compound & symmetry & case & theory & remark & ΔEf [eV atom⁻¹] & measured \\
\hline
TiNb2Co9 & Cmmm, #65 & - & PBEsol & doubtful: it includes the strain energy of another functional's geometry & -0.2 & - \\
zincblende aluminium antimonide & - & - & LDA & - & -0.2 & formation enthalpy -50.4 kJ/mol (298 K, tabulated standard enthalpy) \\
TiMoC & P3m1, #156 & - & PBE & - & -0.5 & - \\
Al3InSb2Bi2 & Fmm2, #42 & - & PBE+D3 & doubtful: it includes the strain energy of another functional's geometry & 0.1 & - \\
HfZrTiSiO8 & I-4m2, #119 & - & MACE-MPA-0 (machine-learned potential) & - & -3.3 & - \\
delta′-niobium(III) nitride & P63/mmc, #194 & - & PBE & - & -1.1 & NbN (phase not stated): formation enthalpy -56.2 kcal/mol, or -1.22 eV/atom (298 K) \\
Ba2HgBi2 & Ibam & - & revTPSS & doubtful: it includes the strain energy of another functional's geometry & -0.8 & - \\
K2PtH4 & I4/mmm, #139 & - & LDA & doubtful: it includes the strain energy of another functional's geometry & -0.6 & - \\
GaAl3O6 & Cm, #8 & - & PBE+D3(BJ) & doubtful: it includes the strain energy of another functional's geometry & -2.7 & - \\
Hf2Nb4B4C & C2, #5 & - & PBE & - & -0.6 & - \\
EuGe2-type barium silicide & - & - & PBEsol & - & -0.5 & BaSi2 (Pnma): formation enthalpy -0.529 eV/atom (298 K) \\
Pb2SSe & P4/mmm & - & revPBE & doubtful: it includes the strain energy of another functional's geometry & -0.6 & - \\
WC-type VN & P-6m2 & - & SevenNet-l3i5 (machine-learned potential) & - & -1.2 & VN (face centred cubic, Fm-3m): formation enthalpy -218 kJ/mol \\
InAlS3 & R32 & - & PET-MAD-S 1.6 (machine-learned potential) & - & -1.0 & - \\
Zr4TiN5 & R-3m, #166 & - & TPSS & doubtful: it includes the strain energy of another functional's geometry & -1.8 & - \\
TiCoCuAl & P4mm, #99 & - & PBE & doubtful: it includes the strain energy of another functional's geometry & -0.3 & - \\
LiAgBi2O6 & R3, #146 & - & r2SCAN+D4 & - & -1.0 & - \\
wittichenite Cu3BiS3 & - & - & PBEsol & doubtful: it includes the strain energy of another functional's geometry & -0.2 & formation enthalpy -209.9 kJ/mol (298 K, EMF) \\
TaWSi4 & Cmmm & - & PW91 & doubtful: it includes the strain energy of another functional's geometry & -0.3 & - \\
TiTaW2 & P-3m1, #164 & - & MS2 & doubtful: it includes the strain energy of another functional's geometry & 0.0 & - \\
Na3TaNb2O9 & Amm2 & - & r²SCAN & - & -2.8 & - \\
MoRuN2 & P63/mmc, #194 & - & PW91 & doubtful: it includes the strain energy of another functional's geometry & -0.2 & - \\
Sn2GeSiO8 & Cmm2, #35 & - & RPBE & - & -1.5 & - \\
Na4Au2SbAs & Amm2, #38 & - & PET-OMat-S (machine-learned potential) & - & -0.5 & - \\
HfTiSn2O8 & Imm2, #44 & - & rSCAN & doubtful: it includes the strain energy of another functional's geometry & -2.7 & - \\
In4Ga2P3Sb3 & Cm, #8 & - & PBE+rVV10L & doubtful: it includes the strain energy of another functional's geometry & -0.1 & - \\
Ga2AlInAs2Bi2 & Pm, #6 & - & PBEsol & - & -0.1 & - \\
SnPbSi4C5Ge & Cm, #8 & - & PET-OMAD-S (machine-learned potential) & - & 0.5 & - \\
BiCuSeO & P4/nmm, #129 & - & PBEsol & - & -0.7 & - \\
WMoGe2Si2 & P4mm, #99 & - & PET-OMAD-S (machine-learned potential) & - & -0.3 & - \\
CdHgPCl & R3m, #160 & atomically thin sheet, 1 layer & PBE+D3(BJ) & - & -0.2 & - \\
MgLaAuAl & F-43m, #216 & - & optB88-vdW & doubtful: it includes the strain energy of another functional's geometry & -0.5 & - \\